Calculations on WO3 (P4/nmm, tetragonal) with PET-OMAD-S (machine-learned potential) yield a shear modulus (Hill average) of 94.72 GPa, a Young's modulus (Hill average) of 240.3 GPa, an elastic constant C11 of 332.7 GPa, an elastic constant C12 of 194.9 GPa, an elastic constant C13 of 92.60 GPa and an elastic constant C33 of 213.9 GPa. With GFN1-xTB (tight binding), we obtain for B5N2P2As (I-4m2, tetragonal) a shear modulus (Hill average) of 163.4 GPa, a Young's modulus (Hill average) of 389.4 GPa, an elastic constant C11 of 453.9 GPa and an elastic constant C12 of 47.42 GPa. Calculations on antifluorite Mg2Ge with r²SCAN yield a shear modulus (Hill average) of 50.13 GPa, a Young's modulus (Hill average) of 116.2 GPa, an elastic constant C11 of 125.7 GPa, an elastic constant C12 of 22.36 GPa, an elastic constant C44 of 49.13 GPa and a Poisson's ratio (Hill average) of 0.159. Experiment gives Mg2Ge (Fm-3m) a shear modulus of 46.9 GPa (single crystal, isotropic average of measured single-crystal elastic constants), a C11 of 117.9 GPa, a C12 of 23 GPa (sound velocities) and a C44 of 46.5 GPa (sound velocities). With SevenNet-0 (machine-learned potential), we obtain for LaYRu2Si2 (P4mm, tetragonal) a shear modulus (Hill average) of 27.30 GPa, a Young's modulus (Hill average) of 71.57 GPa, an elastic constant C11 of 138.8 GPa, an elastic constant C12 of 70.03 GPa, an elastic constant C13 of 45.14 GPa and an elastic constant C33 of 55.03 GPa. With PET-OMat-S (machine-learned potential), we obtain for W2Co3Pt4 (C2/m, monoclinic) a shear modulus (Hill average) of 109.5 GPa, a Young's modulus (Hill average) of 285.5 GPa, a Poisson's ratio (Hill average) of 0.304, a longitudinal speed of sound in a polycrystal of 4.715 km/s, a transverse speed of sound in a polycrystal of 2.503 km/s and an elastic Debye temperature of 345.6 K. With PET-OMat-S (machine-learned potential), we obtain for Ir2Zn2B (P4/mbm, tetragonal) a shear modulus (Hill average) of 66.68 GPa, a Young's modulus (Hill average) of 178.9 GPa, an elastic constant C11 of 315.9 GPa, an elastic constant C12 of 202.6 GPa, an elastic constant C13 of 108.2 GPa and an elastic constant C33 of 261.9 GPa. With MACE-MPA-0 (machine-learned potential), we obtain for Na2LiRhH6 (Fm-3m, cubic) a shear modulus (Hill average) of 29.15 GPa, a Young's modulus (Hill average) of 71.64 GPa, an elastic constant C11 of 73.95 GPa, an elastic constant C12 of 29.03 GPa, an elastic constant C44 of 34.71 GPa and a Poisson's ratio (Hill average) of 0.229. Calculations on Cs2MgBr3Cl (Immm) with MACE-MPA-0+D3(BJ) (machine-learned potential) yield a shear modulus (Hill average) of 8.47 GPa, a Young's modulus (Hill average) of 22.16 GPa, a highest zone-centre vibration of the computed cell of 208.7 cm⁻¹, an energy of mixing from Cs2MgCl4 and Cs2MgBr4 in the I4/mmm structure of -4.184 meV/atom, a Poisson's ratio (Hill average) of 0.308 and a longitudinal speed of sound in a polycrystal of 2.819 km/s. Calculations on LaCoPdP2 (P4/nmm, tetragonal) with PET-OMat-S (machine-learned potential) yield a shear modulus (Hill average) of 66.46 GPa, a Young's modulus (Hill average) of 171.2 GPa, an elastic constant C11 of 211.5 GPa, an elastic constant C12 of 88.82 GPa, an elastic constant C13 of 96.52 GPa and an elastic constant C33 of 223.3 GPa. Calculations on La4PAs3 (Cmmm, orthorhombic) with SevenNet-l3i5 (machine-learned potential) yield a shear modulus (Hill average) of 33.79 GPa, a Young's modulus (Hill average) of 86.81 GPa, a Poisson's ratio (Hill average) of 0.285, a longitudinal speed of sound in a polycrystal of 4.407 km/s, a transverse speed of sound in a polycrystal of 2.418 km/s and an elastic Debye temperature of 260.8 K. With MACE-MPA-0 (machine-learned potential), we obtain for ZnGeN2 (I-42d) a shear modulus (Hill average) of 94.04 GPa, a Young's modulus (Hill average) of 237.9 GPa, an elastic constant C11 of 242.2 GPa, an elastic constant C12 of 133.6 GPa, an elastic constant C13 of 134.5 GPa and an elastic constant C33 of 230.8 GPa. Calculations on In2AlGaP2As2 (P2, monoclinic) with GGA-PBEsol yield a shear modulus (Hill average) of 35.72 GPa, a Young's modulus (Hill average) of 91.35 GPa, an energy of mixing from InGaPAs and InAlPAs in the P2221 structure of 1.133 meV/atom, a Poisson's ratio (Hill average) of 0.279, a Vickers hardness (empirical estimate) of 5.394 GPa and a longitudinal speed of sound in a polycrystal of 5.000 km/s. Calculations on V6CrMo4In (Imm2, orthorhombic) with SevenNet-l3i5 (machine-learned potential) yield a shear modulus (Hill average) of 44.83 GPa, a Young's modulus (Hill average) of 126.2 GPa, a highest zone-centre vibration of the computed cell of 285.1 cm⁻¹, an energy of mixing from V6Cr5In and V6Mo5In in the Immm structure of -15.08 meV/atom, a Poisson's ratio (Hill average) of 0.407 and a longitudinal speed of sound in a polycrystal of 5.958 km/s. With SevenNet-l3i5 (machine-learned potential), we obtain for MnV3Cr3Ru (Pmmm, orthorhombic) a shear modulus (Hill average) of 60.58 GPa, a Young's modulus (Hill average) of 166.4 GPa, a highest zone-centre vibration of the computed cell of 265.8 cm⁻¹, a Poisson's ratio (Hill average) of 0.374, a longitudinal speed of sound in a polycrystal of 6.287 km/s and a transverse speed of sound in a polycrystal of 2.823 km/s. Calculations on SrHfPt (P4/nmm, tetragonal) with SevenNet-0 (machine-learned potential) (remark: doubtful: it relaxed to a cell whose proportions differ from the given one's by over 8%) yield a shear modulus (Hill average) of 12.09 GPa, a Young's modulus (Hill average) of 32.94 GPa, an elastic constant C11 of 62.96 GPa, an elastic constant C12 of 39.00 GPa, an elastic constant C13 of 33.06 GPa and an elastic constant C33 of 39.58 GPa. With PET-OMat-S (machine-learned potential), we obtain for WMoSi2 (P4mm, tetragonal) a shear modulus (Hill average) of 152.6 GPa, a Young's modulus (Hill average) of 373.3 GPa, an elastic constant C11 of 343.0 GPa, an elastic constant C12 of 164.3 GPa, an elastic constant C13 of 151.1 GPa and an elastic constant C33 of 407.5 GPa.